First-principles data

crystal, symmetry, system, functional, remark, result, experiment
GaAl2N3, I4/mmm, -0.8% biaxial strain in the (001) plane, PET-OMat-S (machine-learned potential), -, mean lattice thermal conductivity at 300 K 22.77 W/(m K); lattice thermal conductivity across the c axis at 300 K 24.95 W/(m K); lattice thermal conductivity along the c axis at 300 K 18.41 W/(m K); mean lattice thermal conductivity at 300 K with a single isotope of each element 22.91 W/(m K), -
Al3NAs2, I-4m2, at p = 4 GPa, PET-OMat-S+D3(BJ) (machine-learned potential), -, mean lattice thermal conductivity at 300 K 22.09 W/(m K); lattice thermal conductivity across the c axis at 300 K 26.12 W/(m K); mean lattice thermal conductivity at 300 K with a single isotope of each element 22.09 W/(m K), -
scheelite-type BaWO4, I41/a, -, PET-OMAD-S (machine-learned potential), -, mean lattice thermal conductivity at 300 K 2.042 W/(m K); lattice thermal conductivity across the c axis at 300 K 2.170 W/(m K); lattice thermal conductivity along the c axis at 300 K 1.784 W/(m K); mean lattice thermal conductivity at 300 K with a single isotope of each element 2.047 W/(m K), "thermal conductivity 3 W/(m K) (tetragonal), thermal conductivity 2.32 W/(m K) (in the basal plane, at 323 K, by the laser flash method, on a single crystal), thermal conductivity 2.256 W/(m K) (single crystal, along c, 323.15 K, laser flash diffusivity with measured specific heat and density)"
InGaZnO4, R3m, at 5 GPa, PET-OMAD-S (machine-learned potential), -, mean lattice thermal conductivity at 300 K 19.63 W/(m K); lattice thermal conductivity across the c axis at 300 K 24.00 W/(m K); lattice thermal conductivity along the c axis at 300 K 10.89 W/(m K); mean lattice thermal conductivity at 300 K with a single isotope of each element 20.16 W/(m K), -
cubic BN, -, uniaxially strained by -1.5% along [111], PET-OMat-S+D3(BJ) (machine-learned potential), -, mean lattice thermal conductivity at 300 K 856.2 W/(m K); lattice thermal conductivity across the c axis at 300 K 836.1 W/(m K); lattice thermal conductivity along the c axis at 300 K 896.4 W/(m K); mean lattice thermal conductivity at 300 K with a single isotope of each element 1736 W/(m K), "unstrained BN (cubic, F-43m): thermal conductivity 740 W/(m K) (296 K); unstrained BN (zincblende, F-43m): thermal conductivity 7.6 W/(cm K) (298 K)"
Ga3PAs2, P3m1, -, PET-OMAD-S (machine-learned potential), -, mean lattice thermal conductivity at 300 K 26.87 W/(m K); lattice thermal conductivity across the c axis at 300 K 28.09 W/(m K); lattice thermal conductivity along the c axis at 300 K 24.44 W/(m K); mean lattice thermal conductivity at 300 K with a single isotope of each element 27.36 W/(m K), -
KCuO, I4/mmm, -, PET-OMAD-S (machine-learned potential), -, mean lattice thermal conductivity at 300 K 1.864 W/(m K); lattice thermal conductivity across the c axis at 300 K 2.004 W/(m K); lattice thermal conductivity along the c axis at 300 K 1.585 W/(m K); mean lattice thermal conductivity at 300 K with a single isotope of each element 1.871 W/(m K), -
NaPbSeCl, R3m, -, r2SCAN, -, mean lattice thermal conductivity at 300 K 1.007 W/(m K); lattice thermal conductivity across the c axis at 300 K 1.150 W/(m K); lattice thermal conductivity along the c axis at 300 K 0.723 W/(m K); mean lattice thermal conductivity at 300 K with a single isotope of each element 1.010 W/(m K), -
ordered Zn0.5Hg0.5S, P-4m2, -, PET-OMat-S (machine-learned potential), -, mean lattice thermal conductivity at 300 K 2.866 W/(m K); lattice thermal conductivity across the c axis at 300 K 3.462 W/(m K); lattice thermal conductivity along the c axis at 300 K 1.675 W/(m K); mean lattice thermal conductivity at 300 K with a single isotope of each element 2.919 W/(m K), -
SbSeCl, R3m, -, PET-OMAD-S+D3(BJ) (machine-learned potential), -, mean lattice thermal conductivity at 300 K 2.015 W/(m K); lattice thermal conductivity across the c axis at 300 K 2.567 W/(m K); lattice thermal conductivity along the c axis at 300 K 0.909 W/(m K); mean lattice thermal conductivity at 300 K with a single isotope of each element 2.027 W/(m K), -
AlB3N4, P-43m, uniaxially strained by -3% along [111], PET-OMAD-S (machine-learned potential), -, mean lattice thermal conductivity at 300 K 151.0 W/(m K); lattice thermal conductivity across the c axis at 300 K 145.8 W/(m K); lattice thermal conductivity along the c axis at 300 K 161.6 W/(m K); mean lattice thermal conductivity at 300 K with a single isotope of each element 159.5 W/(m K), -
ordered Hf0.5Zr0.5O2, P-4m2, at p = 10 GPa, r2SCAN, doubtful: two programs disagree under PBEsol, mean lattice thermal conductivity at 300 K 7.428 W/(m K); lattice thermal conductivity across the c axis at 300 K 8.210 W/(m K); mean lattice thermal conductivity at 300 K with a single isotope of each element 7.448 W/(m K), -
ordered Cd0.75Hg0.25Te, R3m, -, PBEsol, doubtful, mean lattice thermal conductivity at 300 K 2.253 W/(m K); lattice thermal conductivity along the c axis at 300 K 1.787 W/(m K); mean lattice thermal conductivity at 300 K with a single isotope of each element 2.277 W/(m K), -
beta-Ge3N4, -, -, PET-OMat-S (machine-learned potential), -, mean lattice thermal conductivity at 300 K 45.81 W/(m K); lattice thermal conductivity across the c axis at 300 K 29.60 W/(m K); lattice thermal conductivity along the c axis at 300 K 78.25 W/(m K); mean lattice thermal conductivity at 300 K with a single isotope of each element 52.31 W/(m K), -
tetragonal ZrO2, -, uniaxially strained by +2% along [001], PET-MAD-S 1.6+D3(BJ) (machine-learned potential), -, mean lattice thermal conductivity at 300 K 4.694 W/(m K); lattice thermal conductivity across the c axis at 300 K 5.346 W/(m K); lattice thermal conductivity along the c axis at 300 K 3.390 W/(m K); mean lattice thermal conductivity at 300 K with a single isotope of each element 4.709 W/(m K), "unstrained ZrO2 (tetragonal, P42/nmc): thermal conductivity 3 W/(m K) (ceramic, yttria-stabilised (Y-TZP)), thermal conductivity 2.5 W/(m K) (ceramic, 293 K, Y2O3-stabilised (Y-TZP))"
gray tin (Sn), -, +1.5% (001) biaxial strain, PBEsol, -, mean lattice thermal conductivity at 300 K 17.63 W/(m K); lattice thermal conductivity across the c axis at 300 K 18.54 W/(m K); lattice thermal conductivity along the c axis at 300 K 15.79 W/(m K); mean lattice thermal conductivity at 300 K with a single isotope of each element 18.46 W/(m K), "unstrained Sn (I41/amd): thermal conductivity 0.516 W/(cm K) (along c, 298.2 K); unstrained Sn (white, I41/amd): thermal conductivity 65.7 W/(m K) (293 K); unstrained Sn (β (white tin), I41/amd): thermal conductivity 0.759 W/(cm K) (single crystal, in the basal plane, 273.2 K)"
RbInTe2, I4/mcm, -, PET-OMat-S (machine-learned potential), -, mean lattice thermal conductivity at 300 K 0.788 W/(m K); lattice thermal conductivity across the c axis at 300 K 0.374 W/(m K); lattice thermal conductivity along the c axis at 300 K 1.617 W/(m K); mean lattice thermal conductivity at 300 K with a single isotope of each element 0.793 W/(m K), -
wurtzite CdSe, P63mc, uniaxially strained by -1.5% along [11-20], PET-MAD-S 1.6 (machine-learned potential), doubtful, mean lattice thermal conductivity at 300 K 7.136 W/(m K); lattice thermal conductivity across the c axis at 300 K 6.728 W/(m K); lattice thermal conductivity along the c axis at 300 K 7.952 W/(m K); mean lattice thermal conductivity at 300 K with a single isotope of each element 7.309 W/(m K), "unstrained CdSe (hexagonal, P63mc): thermal conductivity 6.9 W/(m K) (single crystal, along c); unstrained CdSe (hexagonal, point group 6mm, P63mc): thermal conductivity 6.2 W/(m K) (single crystal, in the basal plane, 293 K); unstrained CdSe (wurtzite, P63mc): thermal conductivity 6.2 W/(m K) (single crystal)"
sphalerite ZnSe, -, -, PBEsol, -, mean lattice thermal conductivity at 300 K 19.51 W/(m K); mean lattice thermal conductivity at 300 K with a single isotope of each element 20.53 W/(m K), "thermal conductivity 18 W/(m K) (cubic, single crystal)"
Mg2ZnO3, Immm, -, PET-OMat-S (machine-learned potential), -, mean lattice thermal conductivity at 300 K 12.62 W/(m K); mean lattice thermal conductivity at 300 K with a single isotope of each element 12.87 W/(m K), -
TiGeO4, I-4m2, -1% (001) biaxial strain, PET-OMAD-S (machine-learned potential), -, mean lattice thermal conductivity at 300 K 17.37 W/(m K); lattice thermal conductivity across the c axis at 300 K 19.96 W/(m K); lattice thermal conductivity along the c axis at 300 K 12.18 W/(m K); mean lattice thermal conductivity at 300 K with a single isotope of each element 17.62 W/(m K), -
fergusonite YNbO4, C2/c, -, PET-MAD-S 1.6 (machine-learned potential), -, mean lattice thermal conductivity at 300 K 4.696 W/(m K); mean lattice thermal conductivity at 300 K with a single isotope of each element 4.698 W/(m K), -
Ga2BN2P, Imm2, -, PET-OMat-S (machine-learned potential), -, mean lattice thermal conductivity at 300 K 59.65 W/(m K); mean lattice thermal conductivity at 300 K with a single isotope of each element 63.42 W/(m K), -
LiBa2AgP2, P-6m2, -, PBEsol, doubtful: two programs disagree under PBEsol, mean lattice thermal conductivity at 300 K 2.533 W/(m K); lattice thermal conductivity across the c axis at 300 K 2.800 W/(m K); lattice thermal conductivity along the c axis at 300 K 1.998 W/(m K); mean lattice thermal conductivity at 300 K with a single isotope of each element 2.548 W/(m K), -
AgAlSe2, P-4m2, -, PET-OMAD-S (machine-learned potential), -, mean lattice thermal conductivity at 300 K 1.760 W/(m K); lattice thermal conductivity across the c axis at 300 K 2.047 W/(m K); lattice thermal conductivity along the c axis at 300 K 1.186 W/(m K); mean lattice thermal conductivity at 300 K with a single isotope of each element 1.770 W/(m K), -
ordered ZnSe0.5Te0.5, P3m1, -, r2SCAN, -, mean lattice thermal conductivity at 300 K 11.02 W/(m K); lattice thermal conductivity across the c axis at 300 K 11.02 W/(m K); lattice thermal conductivity along the c axis at 300 K 11.02 W/(m K); mean lattice thermal conductivity at 300 K with a single isotope of each element 11.57 W/(m K), -
Li3As, Pm-3n, -, PET-OMAD-S+D3(BJ) (machine-learned potential), -, mean lattice thermal conductivity at 300 K 12.08 W/(m K); mean lattice thermal conductivity at 300 K with a single isotope of each element 12.84 W/(m K), -
SnSi5, I-4m2, uniaxially strained by +3.6% along [110], PET-OMAD-S (machine-learned potential), -, mean lattice thermal conductivity at 300 K 30.53 W/(m K); lattice thermal conductivity across the c axis at 300 K 36.86 W/(m K); mean lattice thermal conductivity at 300 K with a single isotope of each element 32.59 W/(m K), -
fluorite-type SrCl2, Fm-3m, -, PBEsol, -, mean lattice thermal conductivity at 300 K 2.953 W/(m K); mean lattice thermal conductivity at 300 K with a single isotope of each element 2.977 W/(m K), "thermal conductivity 2.2074 W/(m K) (ceramic, 299.01 K, hot pressed with 3 vol% TiO2, corrected for TiO2 and radiation, radial heat flow)"
rock-salt MgSe, Fm-3m, -, r2SCAN, -, mean lattice thermal conductivity at 300 K 11.62 W/(m K); mean lattice thermal conductivity at 300 K with a single isotope of each element 12.01 W/(m K), -
CdZnTe2, R3m, -, PBEsol, doubtful, mean lattice thermal conductivity at 300 K 4.173 W/(m K); lattice thermal conductivity along the c axis at 300 K 3.577 W/(m K); mean lattice thermal conductivity at 300 K with a single isotope of each element 4.254 W/(m K), "Cd0.5Zn0.5Te (alloy, F-43m): thermal conductivity 2.473 W/(m K) (295 K, photopyroelectric diffusivity and effusivity)"
ordered NaBr0.5Cl0.5, P4/mmm, 3/3 superlattice, r2SCAN, -, mean lattice thermal conductivity at 300 K 2.100 W/(m K); lattice thermal conductivity across the c axis at 300 K 2.539 W/(m K); lattice thermal conductivity along the c axis at 300 K 1.222 W/(m K); mean lattice thermal conductivity at 300 K with a single isotope of each element 2.110 W/(m K), -